With hybrid DFT (HSE06), we obtain for hexagonal CsMgCl3 (P63/mmc) a calculated band gap of 6.5 eV. As measured, it has a band gap of 8.5 eV. With DFT (PBE), we obtain for Ta2Nb4AsP5 (Cm) (uniaxial strain ε = -1% along [001]) an average volume per atom of 16 Å³ per atom. With DFT (PBEsol), we obtain for tungsten molybdenum silicide (WMo2Si6) (C222) (-0.5% isotropic strain within the (010) plane) a cell length a of 4.556 angstrom, a cell length b of 7.945 angstrom, a c of 6.548 angstrom, a density of 7.625 g/cm3, a mean NN distance of 2.544 angstrom and a minimum first-shell distance around Si of 2.535 angstrom. Calculations on tetragonal strontium acetylide with DFT (r2SCAN) (remark: without LO-TO splitting) yield a highest phonon wavenumber at q = 0 (without LO–TO splitting) of 1907 cm^-1. In experiments on SrC2 (I4/mmm), the highest zone-centre phonon is 1850 cm⁻¹ (powder). With PET-OMAD-S (machine-learned potential), we obtain for ordered Sn0.5Si0.5O2 (P21/c) (uniaxial strain ε = -1% along [100]) a ΔE vs. the undeformed cell of 0.753 meV/atom and a uniaxial normal stress (compression negative) of -2.463 GPa. With DFT (PBEsol), we obtain for Fe7Co4Ni3 intermetallic (P4/mmm) (-2.25% strain along the [001] axis, no transverse cell relaxation) a magnetic moment of 2.0 μB/atom. Calculations on Fe4Co3Pd intermetallic (Im-3m) (uniaxial strain ε = +3% along [111]) with EAM (force field) yield a ΔE vs. the undeformed cell of 8.467 meV/atom and a uniaxial normal stress (compression negative) of 7.237 GPa. With DFT (PBEsol), we obtain for ordered PbS0.5Se0.5 (R-3m) an average volume per atom of 27 Å³ per atom.